Calculated properties

B3PW91 predicts that B3As2Sb (P3m1) (-1.5% biaxial strain in the (10-10) plane) has a computed Eg of 1.69 eV. GGA-PBEsol gives tetradymite (Te2Bi2S) a computed Eg of 0.26 eV. Measurements on it find a band gap of 0.22 eV (polycrystal, from the Seebeck coefficient against temperature). r²SCAN gives BaPt3 (R-3m) (uniaxial strain ε = -3% along [11-20]) a c-axis lattice parameter of 16.31 Å, a calculated density of 12.41 g/cm3, an average nearest-neighbor distance of 2.708 Å, a shortest Pt–neighbor distance in the first coordination shell of 2.610 Å, a longest Pt bond length in the first coordination shell of 3.004 Å and a mean strain normal to the load axis of 0.615 %. SevenNet-0 (machine-learned potential) gives Ba2Sr2As2O (I4/mmm) a G_Hill of 20.49 GPa, a Hill-averaged Young's modulus of 52.67 GPa, an elastic constant C11 of 78.89 GPa, an elastic constant C12 of 28.82 GPa, an elastic constant C13 of 23.31 GPa and an elastic constant C33 of 62.74 GPa. GGA-PBEsol predicts that Ga5NP4 (I-4) has a softest optical mode frequency at q = 0 (negative if unstable) of 113.8 cm⁻¹, a direction-averaged optical dielectric constant of 10.48, an average lattice thermal conductivity at 300 K of 67.20 W/(m·K), a 300 K lattice thermal conductivity (LTC) transverse to the c axis of 67.19 W/(m·K), a c-axis lattice thermal conductivity at 300 K of 67.21 W/(m·K) and an isotopically pure lattice thermal conductivity κ_pure at 300 K, averaged over x, y and z of 71.60 W/(m·K). HSE gives pyrite-type MgSe2 (Pa-3) (remark: doubtful: it includes the strain energy of another functional's geometry) a relative energy E_rel (reference: Pnnm structure) of -37.74 meV/atom. DFT-LDA gives CaCd2Zn2S5 (R3m) an average volume per atom of 22.9 Å^3/atom. PET-MAD-S 1.6 (machine-learned potential) predicts that WPd2 (Immm) (+1% equibiaxial strain in (001)) has a total energy per atom referenced to zero strain of 4.328 meV/atom and an average in-plane stress (σxx + σyy)/2 (tensile > 0) of 4.536 GPa. PET-OMat-S (machine-learned potential) gives Zr2AlC (R-3m) a softest optical mode frequency at q = 0 (negative if unstable) of 169.2 cm⁻¹. HISS predicts that palmierite-type Ba3Nb2O8 (-1.6% equibiaxial strain in (0001)) has a computed Eg^dir of 7.057 eV. PET-OMat-S (machine-learned potential) predicts that NbIrCo (P6_3/mmc) (uniaxial strain ε = +3.6% along [11-20]) has a total energy per atom referenced to zero strain of 17.45 meV/atom and a stress along the uniaxial loading direction (positive for tension) of 10.97 GPa. DFT-LDA gives AuBS2 (P2_1) an average volume per atom of 16.9 Å^3/atom. GGA-PBEsol predicts that ordered Ga0.4Al0.6Bi (I-4m2) (remark: without LO-TO splitting) has a maximum zone-center phonon frequency (no LO-TO splitting) of 304 cm⁻¹. r²SCAN predicts that V6Mo3TiCr2 (Immm) has a calculated density of 7.524 g/cm3, an average nearest-neighbor distance of 2.573 Å, a lattice parameter a of 4.259 Å, a length of lattice vector b of 6.040 Å, a c-axis lattice parameter of 12.79 Å and an average distance between Cr and its 8 nearest neighbours of 2.583 Å. GGA-PBEsol gives tetragonal PbTiO3 (P4mm) (-1% biaxial strain in the (110) plane) a softest optical mode frequency at q = 0 (negative if unstable) of 90.27 cm⁻¹, an average lattice thermal conductivity at 300 K of 5.000 W/(m·K), a 300 K lattice thermal conductivity (LTC) transverse to the c axis of 5.680 W/(m·K), a c-axis lattice thermal conductivity at 300 K of 3.639 W/(m·K) and an isotopically pure lattice thermal conductivity κ_pure at 300 K, averaged over x, y and z of 5.011 W/(m·K). Experimentally, unstrained PbTiO3 (P4mm) has a thermal conductivity of 2 W/(m K) (single crystal). GGA-PBEsol gives Na2Te5 (C2/m) (remark: without LO-TO splitting) a maximum zone-center phonon frequency (no LO-TO splitting) of 145 cm⁻¹.